{"compound": "GaAlAsSb(11-20) surface", "space_group": "R3m, No. 160", "system": "4.2 Å thick film", "method": "HSE03", "calculated E_gap [eV]": 1.99}
{"compound": "BaIrO5", "space_group": "P-1, No. 2", "method": "HSE12s", "calculated E_gap [eV]": 0.00}
{"compound": "Ga3N2P", "space_group": "Imm2, No. 44", "method": "HSE06", "calculated E_gap [eV]": 0.96}
{"compound": "Sc4SiPS2(100) surface", "space_group": "I-4m2, No. 119", "system": "7.9 Å thick film", "method": "HSE06", "calculated E_gap [eV]": 0.00}
{"compound": "K2PdCd2Cl8", "space_group": "C2/m, No. 12", "method": "TASK", "calculated E_gap [eV]": 2.24}
{"compound": "SbGaO3", "space_group": "Cm, No. 8", "method": "HSE06", "calculated E_gap [eV]": 3.85}
{"compound": "NbPtGe(010) surface", "space_group": "Pnma, No. 62", "system": "5.9 Å thick film", "lab value": "bulk NbPtGe (Pnma): band gap = 0 eV (metallic, no gap)", "method": "HSE06", "calculated E_gap [eV]": 0.00}
{"compound": "IrNiCu2", "space_group": "P4mm", "system": "(110) surface, 7.4 Å film", "method": "HSE06", "calculated E_gap [eV]": 0.00}
{"compound": "RbCuFCl2(100) surface", "space_group": "I4/mcm, No. 140", "system": "14.6 Å thick film", "method": "r2SCAN+D4", "calculated E_gap [eV]": 0.00}
{"compound": "WCo2Ni", "system": "(100) surface slab, ~9 Å thick ({110} of the parent tetragonal lattice)", "method": "HSE06", "calculated E_gap [eV]": 0.00}
{"compound": "YFeF6(100) surface", "space_group": "C2/m, No. 12", "system": "10.5 Å thick film", "method": "HISS", "calculated E_gap [eV]": 5.38}
{"compound": "TiSnPtS6", "space_group": "R3, No. 146", "method": "mTASK", "calculated E_gap [eV]": 1.45}
{"compound": "ordered Bi2Te0.5S2.5", "space_group": "Pmn2_1, No. 31", "method": "r2SCANh", "calculated E_gap [eV]": 1.92}
{"compound": "Ge2Te3", "space_group": "R-3m, No. 166", "method": "GGA-PBEsol", "calculated E_gap [eV]": 0.00}
{"compound": "GeSiCSn", "space_group": "Pmm2", "system": "(100) surface, 9.0 Å film", "method": "HSE06", "calculated E_gap [eV]": 0.00}
{"compound": "HoH2O2Cl", "space_group": "P2_1/m, No. 11", "method": "HSE06", "calculated E_gap [eV]": 6.04}